Within SevenNet-l3i5+D3(BJ) (machine-learned potential), the point defect Ag_Ca in K2NiF4-type calcium orthosilicate in #139 (1 of 10 replaced) is found to have a substitution energy of 6.93 eV.
The point defect Ti_Ni× (site 1 of 3) in hexagonal TiNi₇ in #187 (24-atom supercell) was studied in PBEsol+DMFT, where its largest lasting moment of a d shell in the paramagnet equals 0.281 μB and its largest instantaneous moment of a d shell equals 1.614 μB.
Within PET-MAD-S 1.6 (machine-learned potential), orthorhombic La₆ZnGa₅ in #71 is found to have a volume of 26.9 Å³/atom.
A sheet of MnS2 in P-3m1 (1 layer) was studied in rVV10, where its density of states within about 0.2 eV of the Fermi level equals 0.288 states/eV per atom, its spin polarisation near the Fermi level equals -32.68 %, its largest spin moment on one atom equals 2.844 μB, its magnetocrystalline anisotropy (positive for an easy axis) equals -0.016 meV/atom, its magnetocrystalline anisotropy per area of the film (positive for an easy axis) equals -0.080 mJ/m² and its orbital moment of the most magnetic element equals 0.001 μB.
tetragonal Ca₄Mg in #87 was studied in PBEsol+D3(BJ), where its theoretical band gap equals 0.00 eV.
Within GGA-PBEsol, the point defect Pb_Se× in rhombohedral Pb₃SnS₃Se in #160 (32-atom supercell, elemental reference states) (remark: doubtful) is found to have a formation energy of 2.99 eV.
Within r²SCAN, the point defect Nb_Ru× in rhombohedral RuNbO₄ in #166 (24-atom supercell) is found to have a mean outward shift of the defect site's first shell of neighbours of 0.001 Å and a largest shift of a host atom of 0.038 Å.
Within HSE12s, the point defect Ni_Pt in cubic V₇Pt in #229 (1 of 4 replaced) is found to have a density of states within about 0.4 eV of the Fermi level of 0.856 states/eV per atom.
Within r²SCAN, the point defect Al_Ge in orthorhombic ZrPdGe in #62 (1 of 8 replaced) is found to have a lattice constant a of 6.711 Å, a lattice constant b of 3.969 Å, a lattice constant c of 7.744 Å, a mean distance from the doped site to its 9 nearest neighbours of 2.714 Å and a change in volume per atom of 0.312 %.
The point defect Ta_Y in cubic Y₃AlO in #221 (1 of 24 replaced) was studied in r²SCAN, where its density of states within about 0.4 eV of the Fermi level equals 0.553 states/eV per atom.
Within HSE, the (110) surface of ScHfAu4 in P4/mmm (9.9 Å film) (remark: doubtful: it includes the strain energy of another functional's geometry) is found to have a surface energy of 1.34 J/m2.
Within GGA-PBEsol, monoclinic silver indium disulfide in #12 is found to have a volume of 23.6 Å³/atom. When AgInS2 (R-3m) is measured, the volume is 19.76 Å³/atom (diffraction).